Formula & Space group & Case & Functional & Remark & Result & experimental value \\
\hline
Pd4S & P-421c & - & DFT-r2SCAN & - & electronic density of states near the Fermi level (within about 0.2 eV) 0.476 states/eV per atom & - \\
AsBeLi(100) slab & P4/nmm & 5.6 Å film & DFT-PBE & - & conduction band minimum below the vacuum level 3.76 eV & - \\
CdMg2Te5Zn2(010) slab & Imm2 & 8.9 Å film & DFT-HSE06 & - & ionization potential (IP) 5.97 eV & - \\
CoFe2Ni & Pmmm & - & DFT-PBEsol & doubtful: it includes the strain energy of another functional's geometry & formation energy 0.02 eV atom⁻¹ & - \\
PbSnSeTe & R3m & (11-20) surface, 4.4 Å film & DFT-PBE & - & calculated direct band gap 1.166 eV & - \\
Ge2STe(010) slab & Cm & 11.9 Å film & DFT-HSE06 & - & conduction band minimum below the vacuum level 3.93 eV & - \\
Ni3S4 & I41/amd & neutral nickel vacancy (V_{Ni}) (4-fold site), 28-atom cell & DFT-PBEsol & - & average nearest-neighbor outward relaxation at the defect site 0.044 Å; displacement d_max of the most displaced host atom 0.045 Å & - \\
CdSnTe3 & R3m & neutral interstitial tellurium (Te_{i}), 35-atom cell & DFT-PBE & - & displacement d_max of the most displaced host atom 3.184 Å & - \\
GeO8Si2Ti & Immm & fluorine substitutional on oxygen (F_{O}) (next to 2 Si and 1 Ti), 1 in 24 & DFT-PBEsol & - & total magnetization of the cell 1 μ_B; max. atomic spin moment m_s 0.212 μ_B & - \\
WSiC2 & P3m1 & (11-20) surface, 6.2 Å film & DFT-PBEsol & doubtful: the gap is so narrow that the bands may be crossed or inverted & calculated direct band gap 0.078 eV & - \\
PtSe4Sn & P-3m1 & - & rev-vdW-DF2 & - & electronic density of states near the Fermi level (within about 0.4 eV) 0.217 states/eV per atom & - \\
Al2SeTe & R3m & nanosheet, 4 layers & PBE+D3(BJ) & doubtful & ionization potential (IP) 5.25 eV & - \\
TiW2 & Cmmm & - & DFT-r2SCAN & - & electronic density of states near the Fermi level (within about 0.4 eV) 0.898 states/eV per atom & - \\
CuLaOSe(100) slab & P4/nmm & 8.0 Å film & DFT-PBEsol & - & average nearest-neighbor distance 2.322 Å; slab thickness between the outermost nuclei 6.190 Å; smallest interatomic separation 2.252 Å & - \\
Sc4InN5 & I4/m & (100) surface, 7.2 Å film & DFT-PBE & - & calculated direct band gap 1.621 eV & - \\
Mg3SSe2 & Imm2 & Cu substituting for Mg (next to 1 S and 3 Se), 1 in 15 & DFT-HSE06 & - & calculated widest band gap in the vicinity of the Fermi level 2.202 eV; calculated gap between the highest occupied and lowest unoccupied levels 1.301 eV; max. atomic spin moment m_s 0.460 μ_B & - \\
O2Si & C2 & neutral oxygen vacancy (V_{O}) (site 1 of 5), 24-atom cell & rSCAN & - & calculated widest band gap in the vicinity of the Fermi level 5.342 eV; calculated gap between the highest occupied and lowest unoccupied levels 5.342 eV & undoped O2Si (phase not stated): band gap 9.0 eV (300 K) \\
SnSi & Pmma & (100) surface, 4.2 Å film, hydrogen-capped & DFT-PBEsol & - & ionization potential (IP) 4.14 eV & - \\
AlMgO4Sc(11-20) slab & R3m & 8.1 Å film & optB88-vdW & - & conduction band minimum below the vacuum level 1.94 eV & - \\
In2SSe & P-3m1 & - & PBE+D3(BJ) & - & calculated direct band gap 0.583 eV & - \\
SbCrO3 & R32 & - & MACE-MPA-0 (machine-learned potential) & - & atomic volume 12.8 Å3/atom & - \\
InSbSe3 & R3m & sheet, 2 layers & PBE+D3(BJ) & - & calculated band-gap energy 0.45 eV & bulk InSbSe3 (Pnma): band gap 0.92 eV (optical measurement) \\
Cl6LuY & - & tellurium substitutional on chlorine (Te_{Cl}) in a sheet, 1 in 24 & HSE03 & - & conduction band minimum below the vacuum level 5.41 eV & - \\
Pt4GeSi & C2/m & (100) surface, 13.3 Å film & DFT-PBE & doubtful: it includes the strain energy of another functional's geometry & surface formation energy 1.28 J/m^2 & - \\
AuCu & - & (110)-oriented slab, about 10 Å thick & DFT-PBE & - & cell parameter a 3.740 Å; lattice parameter b 4.006 Å; average nearest-neighbor distance 2.719 Å & - \\
Cd4O3S & P-43m & - & optB88-vdW & doubtful: it includes the strain energy of another functional's geometry & ΔE_mix vs. F-43m CdO and F-43m CdS 41.89 meV/atom & - \\
211 MAX phase AlCNb2(11-20) slab & - & 6.2 Å film & DFT-PBEsol & - & electronic density of states near the Fermi level (within about 0.2 eV) 0.717 states/eV per atom & - \\
CdGaInO4 & Imma & neutral cadmium vacancy (V_{Cd}), 28-atom cell, from the pure elements & PET-OMat-S (machine-learned potential) & - & defect formation energy 5.13 eV & - \\
HfO4Ti & P21212 & tantalum substitutional on hafnium (Ta_{Hf}), 1 in 4 & DFT-PBEsol & - & total magnetization of the cell 1 μ_B; max. atomic spin moment m_s 0.261 μ_B & - \\
NbSe4V(100) slab & Cmmm & 8.7 Å film & DFT (LDA) & doubtful: it includes the strain energy of another functional's geometry & surface formation energy 0.54 J/m^2 & - \\
La2Zn6Pb3Si & P-6m2 & - & PET-OMat-S (machine-learned potential) & - & atomic volume 23.3 Å3/atom & - \\
Lu2O2S & Ima2 & - & MACE-MPA-0+D3(BJ) (machine-learned potential) & - & formation energy -3.26 eV atom⁻¹ & - \\